DFT results

Within DFT (PBE), the (100) surface of Cd3STe2 in I-4m2 (6.8 Å film) is found to have an E_vac − E_VBM of 5.3 eV. Within r2SCAN meta-GGA, a sheet of W2Mo3S3Se7 in Cm (1 layer) (remark: doubtful) is found to have an E_vac − E_VBM of 5.7 eV. The (100) face of orthorhombic SnPb2SeTe2 in Imm2, #44 (8.9 Å thick) was studied in DFT (PBE), where its E_vac − E_VBM equals 4.4 eV. Within DFT (PBEsol), the (010) surface of GaAl4As5 in Cm (8.0 Å film) is found to have an E_vac − E_VBM of 5.3 eV. The (110) face of chalcopyrite SnCdAs2 in I-42d, #122 (6.5 Å thick) was studied in DFT (PBEsol), where its E_vac − E_VBM equals 5.0 eV. Within PBE0@PBE, an atomically thin sheet of orthorhombic GeS in Pnma, #62 (3 ML) is found to have an E_vac − E_VBM of 5.6 eV. In experiments on GeS (orthorhombic layered, Pnma), the ionisation energy is 5.74 eV (XPS). Within HSEsol, the (11-20) surface of alpha-GeTe in R3m (4.2 Å film) is found to have an E_vac − E_VBM of 5.0 eV. Within DFT (PBEsol), the (110) face of chalcopyrite MgSiP2 (12.2 Å thick) is found to have an E_vac − E_VBM of 5.5 eV. Within PBE+D3(BJ), a sheet of W3S4Se2 in Cm (1 layer) (remark: doubtful) is found to have an E_vac − E_VBM of 5.2 eV. Within PW91, the (11-20) face of rhombohedral HgCdSeTe in R3m, #160 (9.1 Å thick) is found to have an E_vac − E_VBM of 5.3 eV. Within HSE06@PBE, the (001) surface of AlAs in Pa-3 (10.4 Å film) is found to have an E_vac − E_VBM of 5.7 eV. Experimentally, AlAs (F-43m) has an ionisation energy of 6 eV. The (001) face of alpha-MgH2 in P42/mnm, #136 (13.5 Å thick) was studied in r2SCAN+D4, where its E_vac − E_VBM equals 5.6 eV. The (100) face of tetragonal zirconium oxide ZrO2 in P42/nmc, #137 (3.6 Å thick) was studied in optB88-vdW, where its E_vac − E_VBM equals 6.6 eV. The (11-20) face of trigonal Zn3SeTe2 in P3m1, #156 (6.3 Å thick) was studied in RPBE, where its E_vac − E_VBM equals 5.2 eV. An atomically thin sheet of rhombohedral gallium telluride GaTe in R3m, #160 (1L) was studied in rSCAN, where its E_vac − E_VBM equals 5.6 eV. Experiment gives GaTe (C2/m) an ionisation energy of 4.95 eV. The (110) face of InSb-I (4.7 Å thick) was studied in HSE06 hybrid DFT, where its E_vac − E_VBM equals 5.2 eV. When it is measured, the ionisation energy is 4.77 eV (single crystal, (110) face, 300 K, p-type, 5e14 cm-3, photoelectric emission). Within PW91, the (100) face of orthorhombic Al3Ga2P3As2 in Imm2, #44 (4.0 Å thick) is found to have an E_vac − E_VBM of 5.8 eV. The (010) face of monoclinic niobium vanadium oxide NbVO5 in Cm, #8 (3.7 Å thick) was studied in RPBE, where its E_vac − E_VBM equals 6.4 eV. The (100) face of orthorhombic Sn3Se2Te in Immm, #71 (8.7 Å thick) was studied in HSE06 hybrid DFT, where its E_vac − E_VBM equals 4.7 eV. Within DFT (PBE), a neutral Se vacancy in a sheet of WSeTe (36-site supercell) (remark: doubtful) is found to have an E_vac − E_VBM of 5.3 eV. Within DFT (PBEsol), the (010) face of monoclinic lead bismuth telluride Pb2Bi2Te5 in Cm, #8 (6.3 Å thick) is found to have an E_vac − E_VBM of 4.7 eV. The (010) surface of Ge4S2SeTe in Cm (4.0 Å film) was studied in DFT (PBE), where its E_vac − E_VBM equals 5.1 eV. Within DFT (PBEsol), the (11-20) face of ilmenite SnCdO3 in R-3, #148 (11.0 Å thick) is found to have an E_vac − E_VBM of 6.9 eV. The (11-20) face of rhombohedral In2CTe in R3m, #160 (8.0 Å thick) was studied in DFT (PBEsol), where its E_vac − E_VBM equals 4.9 eV.